At the GFN1-xTB (tight binding) level, zinc blende Sn0.5Ge0.5 (remark: without LO-TO splitting) shows a top optical phonon of 229 cm⁻¹.
According to SevenNet-l3i5 (machine-learned potential), PtCd4 in Ccce (remark: doubtful; without LO-TO splitting) has a top optical phonon of 168 cm⁻¹.
According to PBEsol+D3(BJ), NpS in Pm-3m (remark: without LO-TO splitting) has a top optical phonon of 230 cm⁻¹.
According to PBEsol, Ti6ZnSn in P4/mmm (remark: without LO-TO splitting) has a top optical phonon of 263 cm⁻¹.
At the PET-OMat-S (machine-learned potential) level, HfCuSi in P63/mmc (remark: without LO-TO splitting) shows a top optical phonon of 397 cm⁻¹.
According to PET-OMat-S (machine-learned potential), La2Rh4FeBi3 in P-4m2 (remark: not the ground state; without LO-TO splitting) has a top optical phonon of 206 cm⁻¹.
At the r2SCAN level, B2 AgSc in Pm-3m (remark: without LO-TO splitting) shows a top optical phonon of 165 cm⁻¹.
According to MACE-MPA-0 (machine-learned potential), BaSrIn4O8 in P1 (remark: without LO-TO splitting) has a top optical phonon of 570 cm⁻¹.
According to MACE-MPA-0+D3(BJ) (machine-learned potential), BeMg3SeTe3 in Amm2 (remark: without LO-TO splitting) has a top optical phonon of 473 cm⁻¹.
According to BEEF-vdW, HgTa2O6 in P42/mnm (remark: without LO-TO splitting) has a top optical phonon of 861 cm⁻¹.
At the WC level, Pd2CuGa in P4/mmm (remark: without LO-TO splitting) shows a top optical phonon of 228 cm⁻¹.
According to SevenNet-l3i5 (machine-learned potential), Mg6CdAl in P4/mmm (remark: without LO-TO splitting) has a top optical phonon of 219 cm⁻¹.
At the PET-OMAD-S (machine-learned potential) level, La2Pd3CuSi4 in P-4m2 (remark: without LO-TO splitting) shows a top optical phonon of 309 cm⁻¹.
According to MEAM (force field), Mn5Fe2Ni7 in P4/mmm (remark: without LO-TO splitting) has a top optical phonon of 305 cm⁻¹.
At the PBEsol level, Ga2AlAsP2 in C2221 (remark: without LO-TO splitting) shows a top optical phonon of 432 cm⁻¹.
According to PET-MAD-S 1.6 (machine-learned potential), Mg2Pb2ZnSe5 in Imm2 (remark: without LO-TO splitting) has a top optical phonon of 318 cm⁻¹.
At the MACE-MPA-0 (machine-learned potential) level, Ba4Co in Fdd2 (remark: without LO-TO splitting) shows a top optical phonon of 93 cm⁻¹.
According to PET-OMAD-S (machine-learned potential), VRh8 in I4/mmm (remark: without LO-TO splitting) has a top optical phonon of 255 cm⁻¹.
At the MACE-MPA-0 (machine-learned potential) level, Hf2ZnAl in P4/mmm (remark: without LO-TO splitting) shows a top optical phonon of 258 cm⁻¹.
According to PBEsol, HfZrInAl in P4mm (remark: without LO-TO splitting) has a top optical phonon of 306 cm⁻¹.
According to MACE-MPA-0 (machine-learned potential), V8Nb in I4/mmm (remark: without LO-TO splitting) has a top optical phonon of 236 cm⁻¹.
According to r2SCAN+D3(BJ), C5FeO5 in C2/c (at 1.5 GPa) (remark: without LO-TO splitting) has a top optical phonon of 2169 cm⁻¹. Measurements on C5FeO5 (C2/c) at ambient pressure find a highest zone-centre phonon of 2116 cm⁻¹ (120 K, Raman spectroscopy).
According to PET-OMAD-S (machine-learned potential), Ga4In4As6BiSb in Pm (remark: without LO-TO splitting) has a top optical phonon of 237 cm⁻¹.
At the r2SCAN+D3(BJ) level, C20H20F6O4PS12 in P-1 (at 3 GPa) (remark: without LO-TO splitting) shows a top optical phonon of 3199 cm⁻¹.
At the HSE06 level, LaIr2In2 in I4/mmm (remark: without LO-TO splitting) shows a top optical phonon of 215 cm⁻¹.
According to MACE-MPA-0 (machine-learned potential), KBiHfTiO6 in F-43m (remark: without LO-TO splitting) has a top optical phonon of 821 cm⁻¹.
According to PET-MAD-S 1.6+D3(BJ) (machine-learned potential), C10H6N4O4 in Fmmm (remark: without LO-TO splitting) has a top optical phonon of 3190 cm⁻¹.
According to r2SCAN, a sheet of In2O (remark: doubtful; without LO-TO splitting) has a top optical phonon of 184 cm⁻¹.
At the MACE-MPA-0 (machine-learned potential) level, SrMg2Li6 in Immm (remark: without LO-TO splitting) shows a top optical phonon of 358 cm⁻¹.
At the PBEsol level, CoPdSi2 in P21 (remark: without LO-TO splitting) shows a top optical phonon of 377 cm⁻¹.
At the PBEsol level, BaCuSeF in P4/nmm (on the lattice of BaCuTeF) (remark: without LO-TO splitting) shows a top optical phonon of 229 cm⁻¹.
According to rVV10, ScAl3S4F4 in P3m1 (remark: without LO-TO splitting) has a top optical phonon of 759 cm⁻¹.